{"formula": "hcp Ho", "xc": "revTPSS", "remark": "4f moments left out", "net spin moment [μB/atom]": 0.00, "measured": "saturation moment per atom 10.34 μB (low-temperature saturation magnetization)"}
{"formula": "Cr7C3", "sg": "Pnma, No. 62", "xc": "r²SCAN+rVV10", "remark": "in its own antiferromagnetic order", "net spin moment [μB/atom]": 0.00}
{"formula": "Eu2W3O12", "sg": "C2/c", "xc": "PBE0", "net spin moment [μB/atom]": 0.71}
{"formula": "CeSi", "sg": "Pnma, No. 62", "xc": "rev-vdW-DF2", "net spin moment [μB/atom]": 0.40, "measured": "saturation moment per atom 0.875 μB (orthorhombic FeB-type, single crystal)"}
{"formula": "CeRhIn5", "sg": "P4/mmm", "xc": "vdW-DF2", "net spin moment [μB/atom]": 0.16}
{"formula": "GdNi", "sg": "Cmcm, No. 63", "xc": "rVV10", "remark": "in its own antiferromagnetic order", "net spin moment [μB/atom]": 0.00, "measured": "saturation moment per atom 3.7 μB (bulk magnetization)"}
{"formula": "Be3Mn4Si3O12S", "sg": "P-43n, No. 218", "xc": "HSE06", "remark": "in its own antiferromagnetic order", "net spin moment [μB/atom]": 0.00}
{"formula": "L12 CrPt3", "xc": "revPBE+D3", "net spin moment [μB/atom]": 0.67, "measured": "saturation moment per atom 0.545 μB (Cu3Au type, 0 K, ordered state)"}
{"formula": "BaCoF4", "sg": "Cmc21, No. 36", "xc": "PBE", "remark": "in its own antiferromagnetic order", "net spin moment [μB/atom]": 0.00}
{"formula": "CeB4", "sg": "P4/mbm, No. 127", "xc": "LAK", "remark": "in its own antiferromagnetic order", "net spin moment [μB/atom]": 0.00}
{"formula": "orthorhombic CuGeO3", "xc": "r²SCAN+rVV10", "remark": "in its own antiferromagnetic order", "net spin moment [μB/atom]": 0.00}
{"formula": "Fe2VSn", "sg": "Fm-3m", "xc": "r²SCAN+D4", "remark": "in its own antiferromagnetic order", "net spin moment [μB/atom]": 0.00}
{"formula": "EuPO4", "sg": "P21/c", "xc": "PBE0", "net spin moment [μB/atom]": 1.00}
{"formula": "pyrite-type MnTe2", "sg": "Pa-3", "xc": "PBE0", "remark": "in its own antiferromagnetic order", "net spin moment [μB/atom]": 0.00}
{"formula": "L10 FePt", "sg": "P4/mmm", "xc": "LDA", "remark": "in its own antiferromagnetic order", "net spin moment [μB/atom]": 0.00, "measured": "net moment 1.7 μB/atom"}
{"formula": "inverse spinel CuFe2O4", "sg": "Imma, No. 74", "xc": "HSEsol", "net spin moment [μB/atom]": 0.14, "measured": "CuFe2O4 (spinel): saturation moment per atom 0.186 μB"}
{"formula": "A15 Nb3Ir", "xc": "SCAN", "net spin moment [μB/atom]": 0.00}
{"formula": "EuIrGe3", "sg": "I4mm, No. 107", "xc": "r²SCAN+D3", "remark": "in its own antiferromagnetic order", "net spin moment [μB/atom]": 0.00, "measured": "saturation moment per atom 1.4 μB (single crystal, in a saturating field, high-field magnetization)"}
{"formula": "B2 RuAl", "sg": "Pm-3m", "xc": "LDA", "net spin moment [μB/atom]": 0.00}
{"formula": "beta-FeSe", "sg": "P4/nmm", "xc": "PBE+U", "remark": "in its own antiferromagnetic order", "net spin moment [μB/atom]": 0.00}
{"formula": "Co2TiSi", "sg": "Fm-3m, No. 225", "xc": "HSEsol", "net spin moment [μB/atom]": 0.50, "measured": "saturation moment per atom 0.49 μB (L2_1)"}
{"formula": "spinel ZnFe2O4", "sg": "Fd-3m, No. 227", "xc": "PBE+U", "remark": "in its own antiferromagnetic order", "net spin moment [μB/atom]": 0.00}
{"formula": "rock-salt CeN", "xc": "OFR2", "net spin moment [μB/atom]": 0.27}
{"formula": "LaOs2", "sg": "P63/mmc", "xc": "MS2", "net spin moment [μB/atom]": 0.00}
{"formula": "monoclinic CuF2", "sg": "P21/c, No. 14", "xc": "HSE06", "remark": "in its own antiferromagnetic order", "net spin moment [μB/atom]": 0.00}
{"formula": "triclinic CuWO4", "sg": "P-1", "xc": "PBE0", "remark": "in its own antiferromagnetic order", "net spin moment [μB/atom]": 0.00}
{"formula": "zinc-blende MnS", "xc": "SCAN", "remark": "in its own antiferromagnetic order", "net spin moment [μB/atom]": 0.00}
{"formula": "B1 CrN", "xc": "optB88-vdW", "remark": "in its own antiferromagnetic order", "net spin moment [μB/atom]": 0.00}
{"formula": "cubic perovskite KMnF3", "sg": "Pm-3m", "xc": "PBE0", "remark": "in its own antiferromagnetic order", "net spin moment [μB/atom]": 0.00}
{"formula": "rock-salt EuS", "xc": "LAK", "net spin moment [μB/atom]": 3.50, "measured": "saturation moment per atom 3.5 μB (powder, SQUID magnetometry)"}
{"formula": "WAl4", "sg": "Cm, No. 8", "xc": "HSE06", "net spin moment [μB/atom]": 0.00}
{"formula": "C15 ZrCr2", "sg": "Fd-3m, No. 227", "xc": "PBE", "net spin moment [μB/atom]": 0.00}